Calculated properties

BaSrHf2O6 (space group P4/mmm) was studied in DFT-PBE, where its ΔHf equals -3.30 eV/atom.
Within PET-OMAD-S (machine-learned potential), cubic rubidium cadmium trifluoride (space group Pm3̄m) is found to have a mean atomic volume of 17.2 Å^3/atom.
Na2MnZnF6 (space group P4/mmm) was studied in DFT-r2SCAN, where its magnetic moment equals 0.00 μB per atom.
Within PET-OMAD-S (machine-learned potential), niobium phosphide (space group I4₁md) is found to have a second-order elastic constant C44 of 91.17 GPa, a VRH Poisson's ratio of 0.276, a longitudinal wave speed cL in a polycrystal of 6.752 km/s, a polycrystalline shear wave velocity of 3.757 km/s and a Debye temperature from elastic constants of 498.8 K. In experiments on it, the C44 is 109 GPa (tetragonal non-centrosymmetric, single crystal, 77 K, ultrasound pulse-echo).
Within LAK, HfTi₂N₃ (space group P3̄m1) is found to have an electronic DOS in a window of about ±0.2 eV centered on the Fermi energy of 0.348 states/eV per atom.
Within HSE06@PBE, SnGeSi2O8 (space group P321) (P321 order with 100% unlike pairs) is found to have a calculated bandgap of 4.74 eV.
Within DFT-PBE, Ga₅P₃As₂ (space group R3m) is found to have a mean atomic volume of 22.0 Å^3/atom.
Within PET-MAD-S 1.6 (machine-learned potential), In₄NPAs₂ (space group R3m) is found to have a ΔHf of -0.15 eV/atom.